Computed values

compound	symmetry	functional	remark	E_f [eV per atom]	measured
SrMg2F6	P-31m	PET-MAD-S 1.6+D3(BJ) (machine-learned potential)	-	-4.00	-
Fe12PdPt3	Im-3m	MACE-MPA-0 (machine-learned potential)	-	-0.04	-
BaCaF2	R-3m	GAM	doubtful: it includes the strain energy of another functional's geometry	-2.83	-
Pb3SSe2	P2_1/m	PET-OMAD-S (machine-learned potential)	-	-0.53	-
CNbTi2	C2/m	DFT (r2SCAN)	-	-0.52	-
InMg2Rh3	P4/mmm	PET-OMat-S (machine-learned potential)	-	-0.47	-
InRhRuTi	F-43m	DFT (PBEsol)	-	-0.57	-
NiS4Zr2	Cm	DFT (r2SCAN)	-	-1.59	-
As2CaGe2	R-3m	rVV10	-	-0.44	-
Al5Co4Mn	P4/mmm	DFT (r2SCAN)	doubtful	-0.50	-
Br6ReTl2	C2/m	SCAN	not the ground state; doubtful: it includes the strain energy of another functional's geometry	-0.76	-
Co2Mn	Cmcm	vdW-DF2	doubtful: it includes the strain energy of another functional's geometry	0.11	-
SrGa5	P6/mmm	PET-OMAD-S (machine-learned potential)	-	-0.28	-
Ba2Rh2Zn	R-3m	DFT (PBEsol)	-	-0.26	-
Ga2InTe3	Cm	HSE06+D3(BJ)	doubtful: it includes the strain energy of another functional's geometry	-0.37	-
CuInS2	Pnma	PBEsol+D3	doubtful: it includes the strain energy of another functional's geometry	-0.51	CuInS2 (I-42d): formation enthalpy -221.7 kJ/mol
AgAsLiMnTe4	I-4	DFT (r2SCAN)	-	-0.33	-
Ba3MnN3	P63/m	BLYP	doubtful: it includes the strain energy of another functional's geometry	-0.99	-
TaWS3Se	Cm	r2SCAN+D3(BJ)-ATM	-	-1.03	-
Mo3Se4Te2	Cm	optB86b-vdW	doubtful: it includes the strain energy of another functional's geometry	-0.52	-
AuCl4K5	C2/m	DFT (r2SCAN)	-	-1.83	-
AsFrK2	Fm-3m	DFT (r2SCAN)	-	-0.40	-
Cu8In	I4/mmm	PET-MAD-S 1.6 (machine-learned potential)	-	0.02	-
GaRh3Sc2	P-3m1	DFT (r2SCAN)	-	-1.05	-
Nb5Se4	I4/m	PET-OMat-S (machine-learned potential)	-	-0.66	-
NbS8SnTi2	C2	PET-OMAD-S (machine-learned potential)	doubtful: it includes the strain energy of another functional's geometry	-1.01	-
rhombohedral Ni3Se2	-	r2SCAN+rVV10	-	-0.30	formation enthalpy -179.5 kJ/mol (298.15 K, direct reaction calorimetry)
CrMo4V4	C2/m	SevenNet-l3i5 (machine-learned potential)	-	-0.09	-
O6Ru2Sr	P6_3/mcm	DFT (r2SCAN)	-	-1.57	-
trigonal F6Li2Zr	-	SevenNet-0 (machine-learned potential)	-	-3.36	-
CdSiPAs	I212121	vdW-DF-C09	-	-0.12	-
HfSi4Ta4V	P4/m	DFT (r2SCAN)	-	-0.61	-